Simulation summary

[revPBE+D3] beryllonite (sodium beryllium phosphate): lattice constant a = 8.133 Å, lattice constant b = 7.775 Å, lattice constant c = 16.383 Å, cell angle β = 119.71 degrees
[r²SCAN with independent particles and HSE06's gap, where absorption reaches 1 per μm] indium(III) fluoride (space group R-3c), r2SCAN-optimized structure: theoretical optical gap = 6.71 eV; vs observed: band gap 8.2 eV
[DFT-HSE06] monoclinic potassium hexafluoroyttrate: lattice constant a = 6.350 Å, lattice constant b = 6.591 Å, lattice constant c = 11.002 Å, cell angle β = 124.34 degrees; vs observed: a = 6.338, b = 6.543 Å (single crystal, single-crystal X-ray diffraction, on the paper's own axes)
[DFT-r2SCAN] orthorhombic yttrium trifluoride (space group Pnma): formation energy = -4.49 eV/atom; vs observed: formation enthalpy -1718 kJ/mol (298.15 K, calorimetry)
[DFT-HSE06] tetragonal silver indium diselenide: formation energy = -0.55 eV/atom; vs observed: formation enthalpy -241.8 kJ/mol
[SCAN] A15 Ti3Au: volume = 16.1 Å³/atom; vs observed: volume 16.54 Å³/atom (diffraction)
[r²SCANh] Tm2CdS4 (space group Fd-3m) (remark: 4f levels left out): theoretical band gap = 2.20 eV; vs observed: band gap 2.4 eV (spinel)
[vdW-DF3-opt2] magnesium bromide (space group P-3m1): theoretical least direct gap = 4.09 eV; vs observed: band gap 8.2 eV
[HSE06+D3] molybdenum oxydichloride (space group C2/m): volume = 18.6 Å³/atom
[BEEF-vdW] Heusler-type trimanganese silicide: formation energy = -0.34 eV/atom; vs observed: formation enthalpy -114 kJ/mol (298 K)
[r²SCANh] cubic aluminium phosphide: electronic permittivity = 7.06; vs observed: electronic permittivity 7.6 (cubic)
[DFT-PBE] CaCu5-type lanthanum pentanickel (space group P6/mmm): volume = 14.4 Å³/atom; vs observed: volume 14.42 Å³/atom (diffraction)
[DFT-PBE] Cu3Au-type CrPt3: volume = 15.0 Å³/atom; vs observed: volume 14.52 Å³/atom (diffraction)
[DFT-r2SCAN] anglesite (lead(II) sulfate): volume = 13.3 Å³/atom
[DFT-PBE] monoclinic copper germanium sulfide: theoretical least direct gap = 0.12 eV; vs observed: band gap 1.59 eV (exciton photoluminescence)
[PBE0] 3C-silicon carbide: lattice constant a = 4.348 Å; vs observed: a = 4.36 Å (β, cubic, 300 K)
[HSEsol] Ba2TbNbO6 (space group I4/m): static dielectric constant = 41.2; vs observed: Ba(Tb0.5Nb0.5)O3 (alloy, complex perovskite): static permittivity 39 (at microwave frequency)
[DFT-HSE06] antifluorite sodium sulphide: theoretical band gap = 3.51 eV
[DFT-PBE] ytterbium (space group Fm-3m): longitudinal speed of sound = 2.15 km/s, transverse speed of sound = 1.27 km/s, Debye temperature = 118 K; vs observed: Yb (fcc, Fm-3m): longitudinal speed of sound 1820 m/s; Yb (phase not stated): Debye temperature 120 K (low temperature limit)
[DFT-PBE] perovskite europium manganite: volume = 11.4 Å³/atom; vs observed: volume 11.67 Å³/atom (diffraction)
[vdW-DF-cx] ordered In0.5Al0.5P (space group I-42d): theoretical least direct gap = 1.65 eV; vs observed: In0.5Al0.5P (alloy, F-43m): smallest direct gap 2.61 eV (film, 6e+17 carriers per cm³, p-type cladding layer in laser structure, photoreflectance)
[revPBE] KV4O10 (space group Cmcm) (remark: it relaxed far from the starting structure; the same as without the splitting, since it is a metal in revPBE): highest phonon at Γ with LO-TO splitting = 1037 cm⁻¹
[r²SCAN+rVV10] half-Heusler GdPdBi (remark: in its own antiferromagnetic order): net magnetic moment = 0.00 μB/atom
[vdW-DF3-opt2] A15 niobium-germanium: net magnetic moment = 0.00 μB/atom
[HSEsol] filled skutterudite CeFe4P12: elastic constant C33 = 397 GPa, elastic constant C44 = 147 GPa, elastic constant C66 = 147 GPa
[r²SCAN+D3] gupeiite (triiron silicide): net magnetic moment = 1.61 μB/atom; vs observed: saturation moment per atom 1.27 μB (D0_3, 6.5 K, bulk, prepared at 800 C)
[MS2] Heusler Co2FeGe (space group Fm-3m): spin moment of Co = 1.50 μB, spin moment of Fe = 3.01 μB; vs observed: ordered moment 2.56 μB (for Fe, 5 K, powder neutron diffraction)
[optB88-vdW] Nb3Ir (space group Pm-3n): volume = 17.2 Å³/atom; vs observed: volume 16.89 Å³/atom (diffraction)
[DFT-HSE06] KAsSe2 (space group Cc), lattice parameters and atomic positions from r2SCAN+rVV10: theoretical least direct gap = 2.39 eV
[DFT (LDA)] calcium iodide (space group P-3m1): lattice constant a = 4.350 Å, lattice constant c = 6.761 Å; vs observed: a = 4.48, c = 6.96 Å (diffraction)
[BLYP] FeV2O4 (space group Fd-3m): bulk modulus = 170 GPa
[DFT-r2SCAN] cubic strontium fluoride: highest phonon at Γ with LO-TO splitting = 386 cm⁻¹, LO phonon at Γ = 386 cm⁻¹; vs observed: zone-centre LO phonon 389 cm⁻¹